[r²SCANh] CaBiAlTiO6 (Pc): net spin moment = 0.00 μB per atom
[DFT-r2SCAN] Cs2Ga2O(AsO4)2 (P-1): volumetric mass density = 4.26 g/cm^3, ΔE vs. competing phases = -2 meV per atom, cohesive energy (E_coh) = 4.39 eV/atom
[DFT-HSE06] CaTh2O5 (P21/c): E_f = -3.62 eV/atom
[rev-vdW-DF2] (SF3)(BF4) (Pnma): net spin moment = 0.00 μB per atom
[G0W0@r²SCAN (with r²SCAN's spin-orbit coupling added)] Y2Mo4O15 (P21/c): minimum vertical band gap from one-shot GW with spin-orbit coupling = 5.80 eV, calculated G0W0+SOC direct–fundamental gap difference = 0.05 eV
[r²SCAN+U+rVV10, without spin-orbit coupling, over all directions] MgNiO3 (R-3): electron effective mass m* = 5.77 m₀
[DFT-r2SCAN] KNa5AlAs3 (P-1): cell volume per atom = 24.4 Å³/atom
[DFT-PBEsol] Li4Rh (I4/m): volumetric mass density = 2.90 g/cm^3, total DOS at the Fermi energy = 0.50 per eV per atom
[DFT-r2SCAN] La2Nd2O5 (C2/m): volumetric mass density = 6.60 g/cm^3, ΔE vs. competing phases = 148 meV per atom, total DOS at the Fermi energy = 0.29 per eV per atom
[DFT-PBEsol] Zr3O2 (Amm2), (001) face: surface energy per unit area = 1.84 J/m²
[DFT-HSE06] ordered Ga0.75Al0.25N (I-42m): calculated VBM–CBM gap = 3.62 eV [experimental value: Ga0.75Al0.25N (alloy, P63mc): band gap = 3.95 eV (film, 106 nm, 300 K, spectroscopic ellipsometry)]
[DFT-r2SCAN] YHF2 (Fm-3m): cell volume per atom = 10.4 Å³/atom
[r²SCAN+rVV10] LaY3Rh3PtSbTe3 (R3m): volumetric mass density = 8.28 g/cm^3, ΔE vs. competing phases = 57 meV per atom, cohesive energy (E_coh) = 5.50 eV/atom
[r²SCAN+rVV10] In3SnO6 (Ia-3): net spin moment = 0.00 μB per atom
[DFT-r2SCAN] K4Ca4Mn8Sn3Sb5 (P4mm): G = 21 GPa, E-modulus = 51 GPa
[r²SCAN+DMFT at 600 K with no U on the anions, paramagnetic, from the conductivity under 0.5 eV] Ti4SiN3 (P63/mmc): DMFT plasma energy from the partial conductivity sum rule with a cutoff of 0.5 eV = 4.83 eV